DFT results

Task: estimate the r²SCAN result for La3ScSn12 (P4/mmm).
Answer: density of states within about 0.4 eV of the Fermi energy 0.531 states/eV per atom

Q: What does PBEsol give for the point defect Sb_{Hg} in monoclinic In4HgSeTe2 (P2/m) (1 of 4 replaced)?
A: The ΔE_sub is -0.05 eV.

Task: estimate the PBEsol result for the (10-11) facet of rhombohedral Ca4Se3 (R-3m) (10.6-Å-thick slab) (remark: doubtful: the cells may differ in a second way, such as a distortion that only some of them made, so their differences needn't come from the stated change).
Answer: density of states within about 0.2 eV of the Fermi energy 0.360 states/eV per atom

Task: estimate the BEEF-vdW result for the (100) facet of monoclinic Zr6MoAg (C2/m) (7.0-Å-thick slab).
Answer: work function φ 3.98 eV

Task: estimate the r²SCAN result for monoclinic ordered Cd0.6Zn0.4Te0.6Se0.4 (Cm).
Answer: atomic volume 29.8 Å³/atom

Q: What does HSE06 give for cubic BaSnO3 (Pm-3m)?
A: The calculated widest gap in the density of states around E_F is 2.510 eV and the calculated HOMO-LUMO energy gap ΔE_HL is 2.510 eV.
In the lab, it shows a band gap of 3.15 eV (powder, diffuse reflectance).

Task: estimate the LDA result for rhombohedral GaSnTe (R-3m).
Answer: calculated E_gap 0.00 eV

Task: estimate the HLE17 result for the (001) facet of tetragonal ZrTaC2 (P4/nmm) (9.1-Å-thick slab) (remark: doubtful: the run may have ended in a false, metastable or unconverged electronic or spin state).
Answer: work function φ 3.94 eV

Task: estimate the HSE06 result for the point defect Sb_{Cd} in monoclinic ordered Cd0.2Zn0.8Se0.2Te0.8 (Cm) (1 of 5 replaced).
Answer: ΔE_sub 2.86 eV

Q: What does PET-OMAD-S (machine-learned potential) give for tetragonal CaPd2SiP (I4mm)?
A: The stiffness matrix element C44 is 57.29 GPa, the Hill-averaged Poisson ratio is 0.317, the polycrystalline longitudinal sound velocity is 5.377 km/s, the S-wave velocity of the polycrystalline material is 2.781 km/s and the Debye characteristic temperature from elastic data is 363.4 K.

Q: What does HSE06 give for P substituting for S (site 5 of 6) in Cd3HgZn2S6 (P3m1) (1 in 18)?
A: The calculated widest gap in the density of states around E_F is 1.753 eV and the calculated HOMO-LUMO energy gap ΔE_HL is 0.000 eV.

Task: estimate the HISS result for the point defect Y_{Ga}[0] in rhombohedral ordered YGa1.5Al1.5 (R-3m) (simulation box of 32 atoms).
Answer: density of states within about 0.4 eV of the Fermi energy 0.298 states/eV per atom

Q: What does OFR2 give for Cd substituting for Sb (4-fold site) in Sr2Pd4PSb3 (P-4m2) (1 in 12)?
A: The density of states within about 0.4 eV of the Fermi energy is 0.493 states/eV per atom.

Task: estimate the PBEsol result for tetragonal CaRu4Ge6 (I-42m).
Answer: ΔH_f -0.35 eV per atom

Q: What does PBEsol give for the (110) facet of tetragonal MgGa2 (I4/mmm) (6.4-Å-thick slab)?
A: The surface energy per unit area is 0.65 J/m².

Q: What does r²SCAN give for the (100) facet of orthorhombic ordered Ga0.2Al0.8P0.2As0.8 (Imm2) (4.0-Å-thick slab)?
A: The CBM depth below vacuum is 3.57 eV.

Q: What does r2SCAN+rVV10 give for the (100) facet of tetragonal CaCu2GeS4 (I-42m) (8.7-Å-thick slab)?
A: The surface energy per unit area is 0.83 J/m².

Task: estimate the PBEsol+DMFT result for the (001) surface of MoSi2O6 (C2/c) (4.9 Å film).
Answer: largest screened d-shell local moment in the paramagnetic phase 1.808 μ_B and largest instantaneous d-electron local moment 2.154 μ_B

Task: estimate the PET-OMat-S (machine-learned potential) result for the (010) facet of monoclinic Sc6Te3SeS2 (C2/m) (17.4-Å-thick slab).
Answer: surface energy per unit area 0.88 J/m²

Q: What does PBEsol give for B substituting for C in Ge2Si5C (Amm2) (1 in 4)?
A: The density of states within about 0.4 eV of the Fermi energy is 0.138 states/eV per atom.

Q: What does HISS give for the (001) facet of tetragonal Ta5Sb4 (I4/m) (3.5-Å-thick slab) (remark: doubtful: it includes the strain energy of another functional's geometry)?
A: The surface energy per unit area is 1.71 J/m².

Q: What does r2SCAN+SOC give for the (100) surface of Ta2WB2 (P4/mbm) (15.2 Å film)?
A: The work function φ is 4.29 eV.

Task: estimate the HISS result for the point defect Pt_{Cd} in stannite Cu2CdSnS4 (I-42m) (1 of 4 replaced).
Answer: maximum site-projected spin moment 0.874 μ_B

Q: What does PBEsol give for Ni substituting for Co (11-fold site) in MnCo5Ge3 (P63/mcm) (1 in 20) (remark: not the ground state)?
A: The density of states within about 0.4 eV of the Fermi energy is 1.026 states/eV per atom, the DOS spin polarization near E_F is -14.97 %, the total spin moment per cell is 14.7 μ_B and the maximum site-projected spin moment is 2.422 μ_B.

Q: What does HSE06 give for rhombohedral Au3TaSe3S (R3m)?
A: The calculated E_gap is 1.25 eV.

Q: What does r2SCAN+rVV10 give for the point defect P_{O} (5-fold site) in orthorhombic Ca2ZrO4 (Pbam) (1 of 16 replaced)?
A: The total spin moment per cell is 1 μ_B and the maximum site-projected spin moment is 0.511 μ_B.

Task: estimate the r²SCAN result for the (100) facet of orthorhombic ordered CdS0.2Se0.8 (Immm) (5.9-Å-thick slab).
Answer: surface energy per unit area 0.75 J/m²

Q: What does HSE06 give for the point defect v_{Zr}[0] (site 4 of 4) in trigonal Zr8Ga4CN3 (P-3m1) (48-atom supercell, referenced to the pure elements) (remark: doubtful: it includes the strain energy of another functional's geometry)?
A: The formation enthalpy is 3.80 eV.

Q: What does DD-r2SCANH give for 1T-SnSe2 (P-3m1)?
A: The calculated widest gap in the density of states around E_F is 1.446 eV and the calculated HOMO-LUMO energy gap ΔE_HL is 1.446 eV.
Measurements on it find a band gap of 1.0 eV (1T layered hexagonal (trigonal), optical absorption).

Q: What does PBEsol give for hexagonal ScAgGa (P6_3/mmc)?
A: The atomic volume is 17.9 Å³/atom.

Q: What does BEEF-vdW give for the point defect v_{Pd}[0] in tetragonal Co3Pd (P4/mmm) (32-atom simulation cell, Co-rich chemical potentials) (remark: doubtful: it includes the strain energy of another functional's geometry)?
A: The formation enthalpy is 1.43 eV.

Task: estimate the r2SCAN+SOC result for rhombohedral TaIr8Al27 (R3m) (far configuration).
Answer: density of states within about 0.4 eV of the Fermi energy 0.166 states/eV per atom